PBEsol+D3 run on KPF6 (R-3), (11-20) surface, 14.6 Å film (remark: doubtful: it includes the strain energy of another functional's geometry) finished: surface formation energy = 0.20 J m⁻²
WC run on A15 V3Pd, Pt atom occupying a vanadium lattice site, 1-in-24 replacement finished: average DOS within approximately ±0.4 eV of the Fermi level = 1.265 states/eV per atom
HSE06 run on CoCuAl3 (R3m) finished: average DOS within approximately ±0.4 eV of the Fermi level = 0.294 states/eV per atom, near-EF spin polarization = -18.00 %, largest local magnetic moment (spin contribution) = 1.874 μ_B
TM run on Ti3W5 (C2/m), neutral Ti-on-W antisite defect (next to 4 Ti and 4 W), W-rich limit, 24-atom supercell (remark: doubtful: it includes the strain energy of another functional's geometry) finished: energy of formation = 0.27 eV
r2SCAN run on SrGe2O5 (P-1) finished: ΔEf = -2.29 eV per atom
PBEsol run on Zn2Ge2Sb3As (C2) finished: ΔEf = 0.00 eV per atom
r2SCAN run on CoPt3 (Pm-3m) finished: average DOS within approximately ±0.4 eV of the Fermi level = 0.784 states/eV per atom, near-EF spin polarization = -20.13 %, largest local magnetic moment (spin contribution) = 2.221 μ_B; vs observed: ordered moment = 1.64 μB (for Co, polarized neutron diffraction)
HSE06 run on 9R-BaRuO3 (R-3m), Pb atom occupying a Ru lattice site (site 2 of 2), 1-in-6 replacement finished: average DOS within approximately ±0.4 eV of the Fermi level = 0.438 states/eV per atom
PBEsol run on CuAu-type NbIr (101), film thickness 11.4 Å (remark: doubtful: the cells may differ in a second way, such as a distortion that only some of them made, so their differences needn't come from the stated change) finished: electron work function = 4.36 eV
LC-ωPBE run on Nb2O5 (P-1) finished: calculated VBM–CBM gap = 9.11 eV; vs observed: Nb2O5 (amorphous): band gap = 3.4 eV
HSE06 run on Rh4Pt5Zn (110) (P4/mmm), film thickness 7.7 Å finished: electron work function = 5.41 eV
LDA run on ScTeI, Bi atom occupying a Te lattice site in a sheet, 1-in-12 replacement (remark: doubtful) finished: electron work function = 5.46 eV